Simulation summary

| crystal | space group | case | measured | method | mean atomic volume [Å3/atom] |
|---|---|---|---|---|---|
| ZnCuCdTe3 | Imm2 | -0.5% uniaxial strain parallel to [010] | - | DFT (PBE) | 31 |
| MgZnSe2 | Cm | - | - | MACE-MPA-0 (machine-learned potential) | 26 |
| Ga2NP | P3m1 | - | - | r2SCAN+D3(BJ)-ATM | 15 |
| HgTe | P3221 | -0.75% uniaxial strain along [1-100] | unstrained HgTe (F-43m): volume = 33.85 Å³/atom (diffraction) | DFT (PBEsol) | 30 |
| AlInN2 | P3m1 | - | - | DFT (PBEsol) | 13 |
| zinc-blende ZnS | - | - | volume = 19.84 Å³/atom (diffraction) | MACE-MPA-0+D3(BJ) (machine-learned potential) | 19 |
| zirconium cobalt hydride (ZrCoH3) | Cmcm | under biaxial strain of +1.5% in the (001) plane | - | MACE-MPA-0 (machine-learned potential) | 8 |
| Ge2Si | C2/m | -0.5% biaxial strain in the (001) plane | - | DFT (PBEsol) | 22 |
| CuZn3O4 | Cm | - | - | DFT (PBE) | 12 |
| Ge2SnSe2Te | I4/mmm | - | - | DFT (PBE) | 27 |
| HfW3S8 | P-6m2 | under biaxial strain of -1% in the (0001) plane | - | PBE+D3(BJ) | 18 |
| CaF2-type platinum dialuminide | - | under biaxial strain of -1% in the (001) plane | unstrained PtAl2 (Fm-3m): volume = 17.20 Å³/atom (diffraction) | MEAM (force field) | 19 |
| beta-molybdenum digermanide | I4/mmm | under biaxial strain of +0.5% in the (001) plane | unstrained MoGe2 (Pnma): volume = 15.65 Å³/atom (diffraction) | DFT (PBE) | 15 |
| PbSi4C5 | R3m | - | - | DFT (PBE) | 12 |
| wolframite nickel(II) tungstate | - | -0.75% uniaxial strain parallel to [001] | unstrained NiWO4 (P2/c): volume = 10.65 Å³/atom (diffraction) | DFT (PBEsol) | 10 |
| Ti2SSe3 | P3m1 | - | - | r2SCAN+rVV10 | 22 |
| Hf2ZrCrC4 | C2/m | - | - | DFT (PBE) | 12 |
| CoCuSi4 | R-3m | - | - | DFT (PBE) | 14 |
| MgCo2O4 | Pmmn | -1.2% biaxial strain in the (100) plane | - | r2SCAN meta-GGA | 9 |
| Zn3S2Te | I-4m2 | under biaxial strain of -1.5% in the (001) plane | - | DFT (PBE) | 23 |
| Zn2Mg3O5 | R-3m | +3% uniaxial strain parallel to [0001] | - | SevenNet-l3i5 (machine-learned potential) | 10 |
| caesium hexafluorotitanate (Cs2TiF6) | P-3m1 | -1.2% uniaxial strain parallel to [1-100] | unstrained Cs2TiF6 (P-3m1): volume = 18.59 Å³/atom (295 K, diffraction) | DFT-LDA | 17 |
| NiCo2RuSi8 | Pmmm | under biaxial strain of +1.5% in the (001) plane | - | PET-OMat-S (machine-learned potential) | 14 |
| gadolinium hexaboride (GdB6) | Pm-3m | - | volume = 9.93 Å³/atom (diffraction) | DFT (PBEsol) | 10 |